DFT results

Crystal & Space group & System & experiment & Functional & Remark & Volume per atom [Å³ per atom] \\
\hline
wurtzite HgTe & P63mc & - & HgTe (F-43m): volume = 34.01 Å³/atom (diffraction) & AM05 & - & 35.1 \\
rhombohedral niobium(IV) sulfide & R-3m, rhombohedral & -1.2% equibiaxial strain in (0001) & - & DFT (LDA) & - & 18.0 \\
tetragonal ordered LaSb2O4Br0.5Cl0.5 & I4/mmm, tetragonal & - & - & MACE-MPA-0 (machine-learned potential) & - & 17.3 \\
tetragonal Ca2Sb2SeSr2 & I4/mmm, tetragonal & - & - & MACE-MPA-0 (machine-learned potential) & - & 35.1 \\
cubic CoV3 & Pm-3n, cubic & +2% equibiaxial strain in (110) & - & MEAM (force field) & - & 13.2 \\
SnCdZnSe3 & Imm2 & - & - & PET-OMAD-S (machine-learned potential) & - & 28.6 \\
triclinic C12H14Cl2N2O8 & P-1, triclinic & at p = 1.5 GPa & C12H14Cl2N2O8 (P-1) at ambient pressure: volume = 10.17 Å³/atom (120 K, diffraction) & r2SCAN+rVV10 & - & 9.1 \\
cubic Co4PbU & F-43m, cubic & - & - & PET-OMat-S (machine-learned potential) & - & 14.4 \\
orthorhombic MgNi2Pd2Pt4 & Imm2, orthorhombic & - & - & DFT-r2SCAN & - & 14.3 \\
tetragonal AuIr2Zr & P4/mmm, tetragonal & - & - & OFR2 & - & 16.0 \\
tetragonal Pu3Sn & P4mm, tetragonal & +1% equibiaxial strain in (100) & - & DFT-r2SCAN & - & 26.6 \\
K2TaCl6 & Fm-3m & -1% biaxial strain in the (110) plane & unstrained K2TaCl6 (Fm-3m): volume = 27.72 Å³/atom (293 K, diffraction) & DFT-r2SCAN & - & 26.4 \\
orthorhombic ordered In0.75Ga0.25As0.5Sb0.5 & Pmm2, orthorhombic & -1.5% equibiaxial strain in (001) & - & DFT-r2SCAN & - & 29.8 \\
rhombohedral B3Ta3W & R3m, rhombohedral & - & - & DFT-PBEsol & - & 12.7 \\
monoclinic selenious anhydride & P21, monoclinic & - & SeO2 (P42/mbc): volume = 14.75 Å³/atom (286 K, diffraction) & r2SCAN+D3(BJ) & - & 15.3 \\
B2 IrAl & Pm-3m & - & - & MS1 & - & 13.3 \\
tetragonal CoCuSe2 & P-4m2, tetragonal & - & - & optB88-vdW & not the ground state & 19.9 \\
orthorhombic Co4CuTa3 & Pmmm, orthorhombic & - & - & MACE-MPA-0 (machine-learned potential) & - & 13.3 \\
Au4CuBi4 & I-42m & at 2 GPa & - & PET-OMat-S (machine-learned potential) & - & 24.1 \\
rhombohedral ordered Cd0.25Hg0.75Te & R3m, rhombohedral & - & - & DFT-r2SCAN & - & 35.5 \\
trigonal Cl6CsIrLi & P312, trigonal & - & - & DFT-r2SCAN & - & 30.2 \\
ZrPd8 & I4/mmm & at 2 GPa & - & DFT-PBEsol & - & 14.9 \\
tetragonal ordered Ge0.875Si0.125 & P-4m2, tetragonal & - & - & GFN1-xTB (tight binding) & - & 24.1 \\
cubic FNSiSnZn6 & F-43m, cubic & - & - & DFT-PBEsol & - & 15.2 \\